Computed values

| formula | space group | measured | theory | result |
|---|---|---|---|---|
| ZnFeNpO6 | P-31c | - | r²SCAN+U | maximum spin moment within an atomic sphere 4.02 μ_B; energy change from the most favourable altermagnetic order to the most favourable competing order -8.4 meV per magnetic atom |
| orthorhombic NaCaMnO4 | Cmcm, #63 | - | r²SCAN+U | maximum spin moment within an atomic sphere 1.51 μ_B |
| triclinic MnC10O2N8H8 | P-1, #2 | - | r²SCAN+rVV10 | maximum spin moment within an atomic sphere 4.11 μ_B |
| TiAu2 | I4/mmm | - | r²SCAN | maximum spin moment within an atomic sphere 0.65 μ_B |
| cubic Sr4Nb3VO12 | Im-3m, #229 | - | r²SCAN+U | maximum spin moment within an atomic sphere 1.80 μ_B |
| monoclinic Rb3CuMn2Cl9 | C2/m, #12 | - | r²SCAN+U | maximum spin moment within an atomic sphere 4.36 μ_B |
| tetragonal Ti5In2Ga | I4/mmm, #139 | - | r²SCAN | maximum spin moment within an atomic sphere 0.58 μ_B; energy change from the most favourable altermagnetic order to the most favourable competing order -14 meV per magnetic atom |
| monoclinic Na2NiIrO4 | P2/m, #10 | - | r²SCAN+U | maximum spin moment within an atomic sphere 1.64 μ_B |
| NiSeO4 | Pmn21 | - | r²SCAN+U | maximum spin moment within an atomic sphere 1.73 μ_B; energy change from the most favourable altermagnetic order to the most favourable competing order -5.2 meV per magnetic atom |
| monoclinic LiTl3U2S6 | C2/m, #12 | - | r²SCAN+rVV10 | maximum spin moment within an atomic sphere 1.91 μ_B |
| hexagonal PtV4S8 | P63/mmc, #194 | - | r²SCAN | maximum spin moment within an atomic sphere 0.70 μ_B |
| tetragonal CeB2C2 | P4/mbm, #127 | ordered moment = 1.5 μB (for Ce, 4.7 K, neutron powder diffraction) | r²SCAN | maximum spin moment within an atomic sphere 0.86 μ_B; splitting between spin-up and spin-down bands averaged over the top 1 eV of filled states 0.034 eV; average spin splitting in the lowest 1 eV of unoccupied states 0.033 eV; maximum spin polarisation of the current 0.0 %; energy change from the most favourable altermagnetic order to the most favourable competing order 0.1 meV per magnetic atom |
| hexagonal Ti5CuGa3 | P63/mcm, #193 | - | r²SCAN | maximum spin moment within an atomic sphere 0.52 μ_B |
| trirutile V2WO6 | - | ordered moment = 0.9 μB (for V, neutron powder diffraction) | r²SCAN+U | maximum spin moment within an atomic sphere 1.51 μ_B; energy change from the most favourable altermagnetic order to the most favourable competing order -52 meV per magnetic atom |
| BaSr3Cu8(BO3)8 | P222 | - | r²SCAN+U | maximum spin moment within an atomic sphere 0.68 μ_B; splitting between spin-up and spin-down bands averaged over the top 1 eV of filled states 0.018 eV; average spin splitting in the lowest 1 eV of unoccupied states 0.008 eV; energy change from the most favourable altermagnetic order to the most favourable competing order 0.1 meV per magnetic atom |
| tetragonal Mn2Fe2NiIrAl2 | P-4m2, #115 | - | r²SCAN | maximum spin moment within an atomic sphere 3.33 μ_B |